Computed values

At the optB86b-vdW level, MgAgAs-type TiPtGe ((110) biaxial strain, ε = -3%) shows a computed smallest direct gap of 1.607 eV.

According to HSE, ZnTiN2 (zinc titanium nitride) (I-42d, No. 122) ((001) biaxial strain, ε = +1.5%) has a computed smallest direct gap of 3.666 eV.

At the GGA-PBEsol level, Tl2ZrF6 (P-3m1, No. 164) (under 2.5 GPa pressure) shows a computed smallest direct gap of 4.943 eV.

According to GGA-PBEsol, antiferroelectric potassium cyanide (strained +2.25% in shear between [001] and [100]) has a computed smallest direct gap of 5.295 eV.

According to DD-RSH-CAM, BeAgVO4 (I-4) has a computed smallest direct gap of 5.230 eV.

According to TPSSh, ordered Sr0.75Ca0.25Se2 (P2, No. 3) (+2.4% uniaxial strain parallel to [001]) has a computed smallest direct gap of 1.337 eV.

At the HSE level, NaAgHgGeSSe3 (P1) (+2% biaxial strain in the (010) plane) shows a computed smallest direct gap of 1.251 eV, an energy relative to the unstrained cell of 2.700 meV/atom and a mean in-plane stress, positive in tension of 0.806 GPa.

At the HISS+SOC level, BeCdSe2 (Pmn21, No. 31) shows a computed smallest direct gap of 2.824 eV.

At the r2SCAN+D3(BJ) level, ZrS2 (R-3m) (+1.5% biaxial strain in the (0001) plane) shows a computed smallest direct gap of 1.759 eV.

According to LC-ωPBE, YTlSSe (P-6m2, No. 187) (-2.4% uniaxial strain parallel to [0001]) has a computed smallest direct gap of 7.304 eV, an energy relative to the unstrained cell of 3.640 meV/atom and a uniaxial stress, positive in tension of -1.754 GPa.

According to HSE, TlSbF4 (C2, No. 5) (+2% biaxial strain in (001), no Poisson relaxation) has a computed smallest direct gap of 5.469 eV.

According to AM05, NaKHgTe (F-43m, No. 216) has a computed smallest direct gap of 1.232 eV.

At the r²SCAN level, YAlN2 (P3m1, No. 156) (+3% uniaxial strain parallel to [1-100]) shows a computed smallest direct gap of 2.708 eV.

At the optPBE-vdW level, Ge2ZrTiO8 (Imm2, No. 44) shows a computed smallest direct gap of 1.698 eV.

At the r2SCAN+D3(BJ) level, MgTe (magnesium telluride) (R-3m, No. 166) shows a computed smallest direct gap of 2.809 eV. Experiment gives MgTe (F-43m) a band gap of 3.6 eV.

According to r²SCAN, TiSi3O8 (Cmmm, No. 65) has a computed smallest direct gap of 2.229 eV.

At the LC-ωPBE level, CoAs2 (cobalt diarsenide) (P21/c, No. 14) (-1% uniaxial strain parallel to [010]) shows a computed smallest direct gap of 3.906 eV. Experiment gives unstrained CoAs2 (P21/c) a band gap of 0.35 eV (thermal gap, approximate).

At the r2SCANh level, In3Al3NP5 (P3m1) (+1.5% uniaxial strain along [1-100], other dimensions held) (remark: doubtful) shows a computed smallest direct gap of 0.350 eV.

At the HSE level, orthorhombic perovskite yttrium indium oxide shows a computed smallest direct gap of 4.296 eV.

According to GW (G0W0@r2SCAN), Rb4Li2BiSb (Amm2, No. 38) (-1.5% uniaxial strain parallel to [001]) has a computed smallest direct gap of 1.551 eV.

At the GLLB-SC level, HfOTe (P4/nmm, No. 129) shows a computed smallest direct gap of 1.932 eV.

At the HSE12 level, Mg5S2Te3 (I-4m2) (+5.4% shear strain between [110] and [001]) shows a computed smallest direct gap of 3.331 eV.

At the DSH level, CaBi2O6 (P-31m, No. 162) ((0001) biaxial strain, ε = -1%) shows a computed smallest direct gap of 4.479 eV.

According to PBE0, Ca3GeF2 (Cmcm, No. 63) has a computed smallest direct gap of 2.072 eV, a shear modulus (Hill average) of 27.00 GPa, a Young's modulus (Hill average) of 67.50 GPa, a Poisson's ratio (Hill average) of 0.250, a longitudinal speed of sound in a polycrystal of 5.245 km/s and a transverse speed of sound in a polycrystal of 3.028 km/s.

At the GGA-PBEsol level, MgCd7S8 (P3m1) shows a computed smallest direct gap of 1.328 eV.

At the TPSS level, Al2InGa2As5 (Cm, No. 8) (+2.4% biaxial strain in (010), no Poisson relaxation) shows a computed smallest direct gap of 0.460 eV.

According to GGA-PBEsol, Al2AsSb (P3m1) (at 1.5 GPa) has a computed smallest direct gap of 0.374 eV.

According to GGA-PBEsol, Al3NAs2 (I-4m2, No. 119) ((001) biaxial strain, ε = +3%) has a computed smallest direct gap of 0.701 eV.

At the HSE level, CuGa3P2Se2 (P-4m2, No. 115) (in the unit cell of CuAl3P2Se2) shows a computed smallest direct gap of 1.586 eV.

At the HSE level, Na3Nb2BiO9 (P-3m1, No. 164) shows a computed smallest direct gap of 3.629 eV.

According to HSE, scheelite-type PbWO4 (I41/a) has a computed smallest direct gap of 4.708 eV. In experiments on PbWO4 (I41/a), the optical gap is 4.2 eV (room-temperature reflectance maximum).

At the GLLB-SC level, ZnHfO3 (R3c) (+1.5% uniaxial strain along [1-100]) shows a computed smallest direct gap of 6.021 eV.